B2 RuAl (space group Pm3̄m) by DFT (r2SCAN) → electronic DOS in a window of about ±0.4 eV centered on the Fermi energy 0.707 states/eV per atom
PdAuSn8, (010) film, about 12 Å thick (on the ordered crystal's own axes), with Ge for the outermost Sn by rev-vdW-DF2 → theoretical Eg 0.00 eV
AsSbSTe₂ (space group R3m), two-dimensional (2D) nanosheet, 3 layers by DFT (LDA) (remark: doubtful) → ionisation energy 4.92 eV
Ge₂Si₃ (space group C2/m), (001) surface, 10.6 Å film, hydrogen-capped by RPBE (remark: doubtful: it includes the strain energy of another functional's geometry) → surface energy γ relative to the bulk crystal and gas-phase H₂ 0.397 J m⁻²
wurtzite InN (space group P63mc), (11-20) surface, 9.0 Å film by hybrid DFT (HSE06) → electron affinity 4.85 eV; vs experiment: InN (P63mc): electron affinity 5.7 eV
Ge2SiN4 (space group I-42d), Sb substituting for Ge, 1 in 8 by DFT (LDA) → theoretical widest gap in the density of states around EF 1.412 eV, theoretical electronic gap between occupied and empty levels 0.000 eV
Ge4SiC (space group P3m1), neutral Si-on-Ge antisite (site 3 of 4), 24-atom cell by DFT-PBE → electronic DOS in a window of about ±0.4 eV centered on the Fermi energy 0.111 states/eV per atom
magnesium tin bromide (Mg₂SnBr₆), neutral Mg monovacancy in a sheet, 27-atom cell, from the pure elements by DFT-PBE → ΔEf 4.40 eV
InBAs₂ (space group R3m), (112̄0) surface, 7.5 Å film by MACE-MPA-0 (machine-learned potential) → surface formation energy 0.03 J m⁻²
intermetallic SrAg₂ (space group Imma), (110) surface, 8.2 Å film by PBE+D3(BJ) (remark: doubtful: it includes the strain energy of another functional's geometry) → surface formation energy 1.00 J m⁻²
Ga₄P₃As (space group Amm2) by PET-MAD-S 1.6 (machine-learned potential) → atomic volume 20.8 Å3/atom
molybdenum oxide (MoO₃) (space group P6/mmm) by DFT-PBEsol (remark: doubtful) → electronic DOS in a window of about ±0.4 eV centered on the Fermi energy 0.120 states/eV per atom
zirconium tantalum carbide (ZrTa₃C₄) (space group Pm3̄m) by revTPSS → electronic DOS in a window of about ±0.4 eV centered on the Fermi energy 0.295 states/eV per atom
NbTaS₂Se₂ (space group P3m1), As-for-S substitution (next to 3 Nb), 25% As by PBE+D3(BJ) → cell parameter a 3.334 angstrom, lattice parameter c 12.51 angstrom, doped-site bond distance d_avg, averaged over the 3 nearest neighbours 2.728 angstrom, relative change in volume per atom -0.202 %
indium gallium oxide (InGa₃O₆) (space group Cm), neutral O monovacancy (site 2 of 6), 30-atom cell, from the pure elements by DFT-PBE → ΔEf 4.04 eV
intermetallic MoNi (space group P4/mmm) by DFT-PBEsol → second-order elastic constant C13 215.9 GPa, second-order elastic constant C33 335.0 GPa, second-order elastic constant C44 157.3 GPa, Poisson's ratio (Hill) 0.328, polycrystalline longitudinal sound velocity 6.271 km/s, transverse wave speed cT in a polycrystalline solid 3.174 km/s
beta-Ga₂O₃ (space group C2/m), (100) surface, 6.1 Å film by PBE+D4 → electron affinity 5.12 eV; vs experiment: electron affinity 4 eV (single crystal, (100) face, photoemission spectroscopy)
Ge₅Si₇ (space group P3m1), neutral Si monovacancy (site 6 of 7), 36-atom cell, Si-rich by PET-OMat-S (machine-learned potential) → ΔEf 2.21 eV
HfTiCl8 (space group P-1) by PBE+D3(BJ) → mass per unit volume 3.249 g/cc, average nearest-neighbor distance ⟨dNN⟩ 2.316 angstrom, cell parameter a 6.223 angstrom, unit-cell parameter b 7.306 angstrom, lattice parameter c 11.71 angstrom, mean Ti–neighbor distance (6 nearest neighbors) 2.379 angstrom
Hf2SSe2Te (space group P3m1), Cl substituting for S, under +1.2% of biaxial strain in the (0001) plane (on the ordered crystal's own axes), 1 in 4 by DFT-PBEsol (remark: doubtful: it includes the strain energy of another functional's geometry) → substitutional energy 0.12 eV
NbSeTe (space group Cm), neutral antisite Te on the Nb sublattice (next to 2 Se and 4 Te), 27-atom cell, from the pure elements by PET-MAD-S 1.6 (machine-learned potential) (remark: doubtful: it includes the strain energy of another functional's geometry) → ΔEf 4.32 eV
BaCuZnAs2 (space group I-4m2) by DFT-PBE → incompressibility 52 GPa
In3GaSe4 (space group P3m1) by PBE+D3(BJ) → cell parameter a 3.955 angstrom, lattice parameter c 16.55 angstrom
Ti₂Hf₃CN₄ (space group R3m) by DFT-PBEsol (remark: doubtful: it includes the strain energy of another functional's geometry) → formation energy per atom -1.95 eV/atom